Simulation summary

Crystal	Space group	System	Theory	Remark	Result	lab value
VO<sub>2</sub>(R)	-	(001) surface plane, 6.8 Å thick film	PET-MAD-S 1.6 (machine-learned potential)	-	surface energy σ 1.36 J m-2	-
ordered Hf<sub>0.5</sub>Ti<sub>0.5</sub>O<sub>2</sub>(100) slab	#119	7.8 Å thick film	PBE+U	-	theoretical min. direct gap 3.414 eV	-
Sb<sub>2</sub>Se<sub>3</sub>	#62	free-standing 2D crystal, 1 ML	PBE+D3(BJ)	-	conduction-band effective mass 0.14 m_e	-
YCu	#221	-	PBEsol	-	density of states within about 0.4 eV of the Fermi energy 0.686 states/eV per atom	-
LiFe<sub>6</sub>Ge<sub>4</sub>	#166	-	PBE	-	density of states within about 0.4 eV of the Fermi energy 0.674 states/eV per atom; spin polarization near E<sub>F</sub> -31.06 %; maximum spin magnetic moment on a single atom 1.983 μB	-
InGaTe2	R-3m	neutral Ga-on-Te antisite, 28-atom cell	r²SCAN	-	density of states within about 0.4 eV of the Fermi energy 0.333 states/eV per atom	-
ordered In<sub>0.5</sub>Al<sub>0.5</sub>P(100) slab	#31	6.0 Å thick film	HSE06	-	theoretical min. direct gap 2.175 eV	In0.5Al0.5P (zincblende random alloy, F-43m): smallest direct gap = 2.6 eV (film, low-temperature optical absorption)
InAlN2	P3m1	neutral Cu interstitial, 36-atom cell, from the pure elements	PBEsol	-	formation energy E<sub>f</sub> 3.64 eV	-
MgPb	C2/m	(100) surface, 5.5 Å film	vdW-DF2	-	theoretical bandgap 0.00 eV	-
ordered Ge<sub>0.5</sub>Si<sub>0.5</sub>O<sub>2</sub>(010) slab	#14	8.7 Å thick film	PW91	doubtful: it includes the strain energy of another functional's geometry	surface energy σ 0.95 J m-2	-
MgHfTa<sub>2</sub>O<sub>8</sub>	#5	point defect Hf<sub>i</sub><sup>×</sup>, 24-site supercell, all Δμ = 0 relative to the elemental phases	SevenNet-0 (machine-learned potential)	-	formation energy E<sub>f</sub> 3.07 eV	-
Ga<sub>2</sub>GeSiO<sub>7</sub>(010) slab	#8	8.2 Å thick film	PBEsol	-	nearest-neighbor distance averaged over all atoms 1.729 angstrom; height difference between the highest and lowest nuclei in the film 7.335 angstrom; shortest interatomic distance d<sub>min</sub> 1.616 angstrom	-
KCo<sub>2</sub>SbAs(100) slab	#107	7.6 Å thick film	PBEsol	-	vacuum work function 3.57 eV	-
MgPt<sub>2</sub>Al(001) slab	#4	14.9 Å thick film	r2SCAN+rVV10	doubtful: it includes the strain energy of another functional's geometry	surface energy σ 1.48 J m-2	-
filled skutterudite LaFe<sub>4</sub>Sb<sub>12</sub>	-	point defect Si<sub>Sb</sub>, 8.33% Si doping	PBEsol	doubtful	density of states within about 0.4 eV of the Fermi energy 0.526 states/eV per atom; spin polarization near E<sub>F</sub> -52.21 %	-
RuNbO<sub>4</sub>(010) slab	#65	9.9 Å thick film	PBEsol	-	vacuum work function 4.98 eV	-